First-principles data

PBEsol, Reuss's bound at 300 K, on the crystal relaxed again in that predicts that α-BIBO has a bulk modulus of 26 GPa. Measurements on it find a bulk modulus of 38 GPa (high-pressure powder XRD). B3LYP gives ferrous sulphate (space group Pnma, #62) (remark: in its own antiferromagnetic order) a magnetic moment of 0.00 μB per atom. hybrid DFT (HSE06) predicts that cubic gadolinium(III) oxide has a volume of 15.8 Å³ per atom. Experiment gives it a volume of 15.70 Å³/atom (diffraction). RPBE predicts that C15 LuRh<sub>2</sub> has a volume of 17.8 Å³ per atom. Experimentally, LuRh2 (Fd-3m) has a volume of 16.99 Å³/atom (diffraction). r²SCANh gives beryllium aluminium oxide (space group Pnma, #62) a lattice constant a of 9.376 Å, a lattice constant b of 5.458 Å and a lattice constant c of 4.410 Å. Experimentally, it has a = 9.396, b = 5.471, c = 4.424 Å (298 K, diffraction, on the paper's own axes). vdW-DF3-opt2 gives C11b Hf<sub>2</sub>Cu a lattice constant a of 3.153 Å and a lattice constant c of 11.049 Å. When it is measured, a = 3.17, c = 11.133 Å (MoSi2 type). LAK predicts that rock-salt silver monochloride (space group Fm-3m, #225) has a volume of 22.9 Å³ per atom. Experiment gives AgCl (Fm-3m) a volume of 21.33 Å³/atom (diffraction). RPA predicts that gaspéite (nickelous carbonate) (using the r2SCAN+U-optimized structure) (remark: from ferromagnetic fcc Ni and O₂ molecules) has a formation energy of -1.38 eV per atom. Measurements on it find a formation enthalpy of -162.5 kcal/mol (298 K). revPBE gives perovskite NaOsO<sub>3</sub> a formation energy of -1.11 eV per atom. r²SCANh predicts that A15 Nb<sub>3</sub>Au has a Debye temperature of 330 K. In experiments on it, the Debye temperature is 280 K (A15, calorimetric). vdW-DF2 gives orthorhombic chromium monoarsenide an isotropic shear modulus of 53.9 GPa, an isotropic Young's modulus of 132 GPa, an isotropic Poisson's ratio of 0.225, an elastic constant C11 of 147 GPa, an elastic constant C12 of 49.4 GPa and an elastic constant C13 of 54.8 GPa. HSE06+D3 predicts that LiMgVO<sub>4</sub> (space group Cmcm, #63) has a volume of 10.3 Å³ per atom. When LiMgVO4 (Cmcm) is measured, the volume is 10.80 Å³/atom (293 K, diffraction). rVV10 predicts that tantalum(V) chloride (space group C2/m, #12) has a volume of 26.1 Å³ per atom. Experiment gives TaCl5 (C2/m) a volume of 26.38 Å³/atom (193 K, diffraction). r²SCAN+D3 predicts that europium hexaboride (space group Pm-3m, #221) has an elastic constant C33 of 464 GPa, an elastic constant C44 of 74.3 GPa and an elastic constant C66 of 74.3 GPa. As measured, it has a C44 of 60 GPa (single crystal, 200 K, ultrasonic). HSE06+D3 gives CdSiP2 (space group I-42d) a bulk modulus of 92 GPa. As measured, it has a bulk modulus of 97 GPa (chalcopyrite). PET-OMat, harmonic, on a structure that the potential relaxed and DFT didn't predicts that rock-salt calcia (space group Fm-3m, #225) has a TO phonon at Γ of 256 cm⁻¹. Experimentally, CaO (Fm-3m) has a zone-centre TO phonon of 295 cm⁻¹. DFT (r2SCAN) gives potassium lead chloride (space group P2<sub>1</sub>/c, #14) (remark: it relaxed far from the starting structure) a volume of 27.8 Å³ per atom. Experiment gives KPb2Cl5 (P21/c) a volume of 27.44 Å³/atom (diffraction). SCAN gives dipotassium peroxide (space group Cmce, #64) a volume of 18.6 Å³ per atom. Experiment gives K2O2 (Cmce) a volume of 19.10 Å³/atom (diffraction). DFT (PBEsol) gives BaDy2CuO5 (space group Pnma) (remark: 4f moments left out) a spin moment of Cu of 0.53 μB. MS2 gives antifluorite potassium monoxide (space group Fm-3m, #225) a lattice constant a of 6.378 Å. Measurements on K2O (Fm-3m) find a = 6.44 Å (fluorite, X-ray diffraction). SCAN gives YbAs (space group Fm-3m) a magnetic moment of 0.00 μB per atom. MS2 predicts that CeN (space group Fm-3m) has a formation energy of -1.55 eV per atom. In experiments on CeN (Fm-3m), the formation enthalpy is -326.6 kJ/mol, or -1.692 eV/atom (298 K). revPBE gives dimercury dichloride (space group I4/mmm, #139) (remark: it relaxed far from the starting structure) a highest phonon at Γ with LO-TO splitting of 305 cm⁻¹. r²SCAN+rVV10 gives monoclinic arsenic(III) telluride a formation energy of -0.01 eV per atom. When As2Te3 (C2/m) is measured, the formation enthalpy is -37.7 kJ/mol (monoclinic, 298.15 K).